DFT-PBE run on CsCl-type YZn (remark: without LO-TO splitting) finished: highest Γ-point phonon frequency = 140 cm⁻¹
DFT-PBEsol run on rutile TiO2 (P42/mnm), -3% biaxial strain in the (001) plane (remark: without LO-TO splitting) finished: highest Γ-point phonon frequency = 852 cm⁻¹ [experimental value: unstrained TiO2 (rutile, P42/mnm): highest zone-centre phonon 826 cm⁻¹ (single crystal, B2g mode)]
rigid-ion Morse (force field) run on cuprite (Cu₂O), under uniaxial strain of +3% in the [111] direction (remark: without LO-TO splitting) finished: highest Γ-point phonon frequency = 702 cm⁻¹ [experimental value: unstrained Cu2O (Pn-3m): highest zone-centre phonon 79 meV (Γ4- (Γ15-) mode)]
MACE-MPA-0 (machine-learned potential) run on ordered BeTe₀.₂₅S₁.₇₅ (F-43m) (remark: without LO-TO splitting) finished: highest Γ-point phonon frequency = 619 cm⁻¹
PET-MAD-S 1.6 (machine-learned potential) run on TaWMoAs₃ (Amm2) (remark: without LO-TO splitting) finished: highest Γ-point phonon frequency = 275 cm⁻¹
PET-OMAD-S (machine-learned potential) run on InGaPAs (P3m1), under biaxial strain of -1.2% in the (0001) plane (remark: without LO-TO splitting) finished: highest Γ-point phonon frequency = 313 cm⁻¹
MACE-MPA-0 (machine-learned potential) run on Fe₃RhCo₂ (Pmma) (remark: without LO-TO splitting) finished: highest Γ-point phonon frequency = 281 cm⁻¹
PET-MAD-S 1.6 (machine-learned potential) run on R8 Ge (remark: without LO-TO splitting) finished: highest Γ-point phonon frequency = 262 cm⁻¹ [experimental value: Ge (Fd-3m): highest zone-centre phonon 300 cm⁻¹ (at room temperature, by Raman spectroscopy, on intrinsic Ge)]
Stillinger-Weber (force field) run on CdZnSSe (P3m1) (remark: without LO-TO splitting) finished: highest Γ-point phonon frequency = 425 cm⁻¹
r²SCAN+rVV10 run on BP (Fmm2) (remark: without LO-TO splitting) finished: highest Γ-point phonon frequency = 981 cm⁻¹ [experimental value: BP (zinc blende, F-43m): highest zone-centre phonon 794 cm⁻¹ (300 K, Raman scattering)]
DFT-PBEsol run on YSc₂N₃ (P-3m1) (remark: without LO-TO splitting) finished: highest Γ-point phonon frequency = 615 cm⁻¹
SevenNet-0 (machine-learned potential) run on BiRuTi2O6 (R3) (remark: without LO-TO splitting) finished: highest Γ-point phonon frequency = 544 cm⁻¹
SevenNet-l3i5 (machine-learned potential) run on RbNbS₃ (Amm2) (remark: without LO-TO splitting) finished: highest Γ-point phonon frequency = 410 cm⁻¹
MACE-MPA-0 (machine-learned potential) run on Hf2GeO6 (P-3m1) (remark: without LO-TO splitting) finished: highest Γ-point phonon frequency = 594 cm⁻¹
DFT-PBE run on RbI (P63/mmc), at 1 GPa, started as P63/mmc (remark: without LO-TO splitting) finished: highest Γ-point phonon frequency = 96 cm⁻¹ [experimental value: RbI (Fm-3m): highest zone-centre phonon 76 cm⁻¹ (film, far-infrared transmission)]
MACE-MPA-0 (machine-learned potential) run on CoNiAl₂ (P4mm) (remark: without LO-TO splitting) finished: highest Γ-point phonon frequency = 314 cm⁻¹
DFT-PBEsol run on CsCl-type LaAg (Pm-3m) (remark: without LO-TO splitting) finished: highest Γ-point phonon frequency = 103 cm⁻¹
DFT-PBEsol run on ordered Mg₀.₅Zn₀.₅O (Pmmn), biaxially strained by +2% in the (010) plane, cell otherwise fixed (remark: without LO-TO splitting) finished: highest Γ-point phonon frequency = 495 cm⁻¹
DFT-PBEsol run on LiGa (Fd-3m) (remark: without LO-TO splitting) finished: highest Γ-point phonon frequency = 365 cm⁻¹
DFT-r2SCAN run on Cu3TeS3Cl (R3m) (remark: without LO-TO splitting) finished: highest Γ-point phonon frequency = 353 cm⁻¹ [experimental value: highest zone-centre phonon 359 cm⁻¹ (powder, Raman)]
PET-OMat-S (machine-learned potential) run on SiO2 (P6222) (remark: without LO-TO splitting) finished: highest Γ-point phonon frequency = 1167 cm⁻¹ [experimental value: SiO2 (P42/mnm): highest zone-centre phonon 966.2 cm⁻¹ (Raman)]
MACE-MPA-0 (machine-learned potential) run on Mn₆InGeC₂ (P4/mmm) (remark: without LO-TO splitting) finished: highest Γ-point phonon frequency = 587 cm⁻¹
PET-OMat-S (machine-learned potential) run on HfTa3C4 (Pm-3m) (remark: without LO-TO splitting) finished: highest Γ-point phonon frequency = 631 cm⁻¹
DFT-PBEsol run on AgV₂Sb₃ (P-4m2) (remark: without LO-TO splitting) finished: highest Γ-point phonon frequency = 246 cm⁻¹
DFT-PBEsol run on tetragonal LiH₂N (remark: without LO-TO splitting) finished: highest Γ-point phonon frequency = 3398 cm⁻¹ [experimental value: highest zone-centre phonon 3324 cm⁻¹ (tetragonal lithium amide, powder, Raman microscopy)]
DFT-PBEsol run on Cs₂PtGe₂ (P-3m1) (remark: without LO-TO splitting) finished: highest Γ-point phonon frequency = 395 cm⁻¹
SevenNet-l3i5 (machine-learned potential) run on RuIrCuPt (P4mm) (remark: without LO-TO splitting) finished: highest Γ-point phonon frequency = 213 cm⁻¹
optB88-vdW run on ordered Ta₀.₅Nb₀.₅P (P-6m2) (remark: without LO-TO splitting) finished: highest Γ-point phonon frequency = 391 cm⁻¹
DFT-PBEsol run on ordered Cd₀.₅Zn₀.₅O (P-4m2) (remark: without LO-TO splitting) finished: highest Γ-point phonon frequency = 495 cm⁻¹
DFT-PBEsol run on AgAlGe (F-43m) (remark: without LO-TO splitting) finished: highest Γ-point phonon frequency = 227 cm⁻¹
EAM (force field) run on MoAl₃ (I4/mmm) (remark: doubtful: it relaxed to a cell whose proportions differ from the given one's by over 8%; without LO-TO splitting) finished: highest Γ-point phonon frequency = 268 cm⁻¹
DFT-PBE run on Sc₂InN₃ (I4/mmm), uniaxially strained by -2.25% along [001], zero transverse strain (remark: without LO-TO splitting) finished: highest Γ-point phonon frequency = 591 cm⁻¹